Simulation summary

Within r²SCAN+SOC, Hg4S2SeTe (space group C2/m) is found to have a DOS within ~0.2 eV of EF of 0.411 states/eV per atom. Within LDA, LuWO4 (space group Cmmm, #65) is found to have a mean atomic volume of 12.2 A^3/atom. Within PBEsol, Ru4Al3Ge (space group P4/mmm) (on the lattice of Fe4Al3Ge) (remark: without LO-TO splitting) is found to have an ω_max(Γ) of 438 1/cm. Within r²SCAN+D3(BJ)-ATM, RbCa2TaO5 (space group Immm) (remark: without LO-TO splitting) is found to have an ω_max(Γ) of 742 1/cm. Within r2SCAN, CoPt3Al4 (space group R3) (at 4.5 GPa) is found to have a DOS within ~0.2 eV of EF of 0.572 states/eV per atom. Rh3Si (space group I4/mcm, #140) was studied in PET-OMAD-S (machine-learned potential), where its formation energy per atom equals -0.56 eV per atom. ordered Mg0.25Zn0.25Cd0.5Te (space group Cm, #8) was studied in HSE06, where its mean bond length at the Mg site for 4-fold coordination equals 2.784 Å and its mean bond length at the Zn site for 4-fold coordination equals 2.692 Å. SnC (space group P3m1) (+2.4% biaxial strain in the (0001) plane) was studied in HSE06, where its calculated E_gap equals 1.30 eV. Within PET-OMat-S (machine-learned potential), CaHfSb (space group P4/nmm, #129) is found to have a lowest optical phonon frequency at Γ (imaginary shown as negative) of 85.84 1/cm. Mg2Sc2Au4B (space group I4/mmm, #139) was studied in PBEsol, where its calculated E_gap equals 0.00 eV. Within HSE06, TiTaGaC (space group P-3m1, #164) (+1.5% isotropic strain within the (0001) plane) is found to have a lowest optical phonon frequency at Γ (imaginary shown as negative) of 79.16 1/cm. Within PET-OMat-S (machine-learned potential), beta-zirconium monosilicide (remark: without LO-TO splitting) is found to have an ω_max(Γ) of 385 1/cm. Cu3Au-type NbIr3 (+2.25% isotropic strain within the (001) plane) was studied in SCAN, where its mean atomic volume equals 14.7 A^3/atom. Experiment gives unstrained NbIr3 (Pm-3m) a volume of 14.75 Å³/atom (diffraction). Within PBEsol, MgAgSn (space group F-43m, #216) is found to have a DOS within ~0.2 eV of EF of 0.354 states/eV per atom, an average vF of 9.947 10⁵ m/s, an isotropic shear modulus μ (Hill approximation) of 24.41 GPa, an E_Hill of 64.99 GPa, a stiffness matrix element C11 of 88.73 GPa and a stiffness matrix element C12 of 51.84 GPa. ordered Ge0.75Si0.25 (space group R3m, #160) was studied in HISS, where its calculated E_gap equals 1.23 eV. Sr3SSe2 (space group P-3m1, #164) (uniaxially strained by +0.5% along [1-100]) was studied in HSE06, where its calculated Eg (direct) equals 3.722 eV, its strain energy Es equals 0.157 meV atom⁻¹ and its uniaxial stress (tension positive) equals 0.340 GPa.